DFT results

cubic silver molybdate | DD-r2SCANH with spin-orbit coupling | theoretical band gap: 4.18 eV [measured: optical gap = 3.38 eV (the highest of five samples, the lowest being 3.30 eV, at an unstated temperature, by diffuse reflectance, on a powder)]
Sn3Zr5O in P63/mcm | DFT-r2SCAN | plasma energy in r2SCAN: 2.84 eV | resistivity at 300 K of a square wire 8 nm wide in r2SCAN: 43.5 μΩ cm | phonon-limited resistivity at 77 K by Ziman's formula in r2SCAN: 11.31 μΩ cm | Drude lifetime of the electrons at 300 K in r2SCAN: 8.2 fs | rise of the phonon-limited resistivity with temperature at 300 K: 0.366 % per K | ratio of the highest to the lowest resistivity by direction in r2SCAN: 3.98
AlV4C3 MAX phase in P63/mmc | DFT-r2SCAN | spin polarisation of the current, negative for the minority spin: 0.00 % | lowest plasma frequency of any direction: 1.56 eV | highest plasma frequency of any direction: 2.88 eV | resistivity times mean free path: 21.8 10⁻¹⁶ Ω m² | resistivity times mean free path, along the best axis: 17.3 10⁻¹⁶ Ω m² | resistivity times mean free path, along the worst axis: 45.1 10⁻¹⁶ Ω m²
sodium tellurite in P21/c, gap: HSE06, wavelength: 589, thickness: 500 | r2SCAN with independent particles and HSE06's gap | spread of the onset of absorption between polarisations: 0.19 eV | absorption coefficient at 589 nm: 0.00 per μm | limiting solar efficiency of a film 500 nm thick: 0.0 % | electronic permittivity by independent particles: 3.45 | Abbe number: 24.0
1T-titanium disulfide in P-3m1 | vdW-DF3-opt2 | volume: 18.6 Å³ per atom [measured: volume = 19.14 Å³/atom (diffraction)]
Zn2CdTe3 in Cc | HSEsol | static permittivity: 10.0
HfGe2O6 in P-31m, gap: G0W0 | the Bethe-Salpeter equation (on r2SCAN's bands, from G0W0's gap) | theoretical photon energy of the first bright exciton (counted from G0W0's gap): 6.05 eV
Y3Ge6N11 in P4bm | DFT-r2SCAN | volume: 13.4 Å³ per atom
AlCdCuTe3 in Cc, temperature: 300, mass of: Al, mass: 88.0 | Boltzmann equation in the hybrid HSE06, with Al's mass set to 88 | mean lattice thermal conductivity at 300 K by the Boltzmann equation in HSE06, with one element's mass changed: 4.36 W/(m K) | lattice thermal conductivity in its best direction at 300 K by the Boltzmann equation in HSE06, with one element's mass changed: 4.77 W/(m K) | lattice thermal conductivity in its worst direction at 300 K by the Boltzmann equation in HSE06, with one element's mass changed: 4.01 W/(m K) | ratio of the best direction's lattice thermal conductivity to the worst's at 300 K by the Boltzmann equation in HSE06, with one element's mass changed: 1.19 | mean lattice thermal conductivity with one isotope of each element at 300 K by the Boltzmann equation in HSE06, with one element's mass changed: 4.40 W/(m K) | mean width of the phonons, as a share of their frequency, at 300 K by the Boltzmann equation in HSE06, with one element's mass changed: 1.70 %
MnCa5O6 in C2/m | r2SCAN+U | energy of formation: -3.06 eV per atom
Co2FeSc(01-18) slab in R-3m | DFT-r2SCAN | surface energy: 2.24 J/m²
Mg3ZnTe4 in P-43m | derived from AMSET without the carriers' screening of phonons (r2SCAN's bands fitted to HSE06's, with spin-orbit coupling), and from the phonons' Boltzmann equation (r2SCAN+rVV10) | peak figure of merit with electrons at 600 K for the lattice scaled from 300 K: 0.076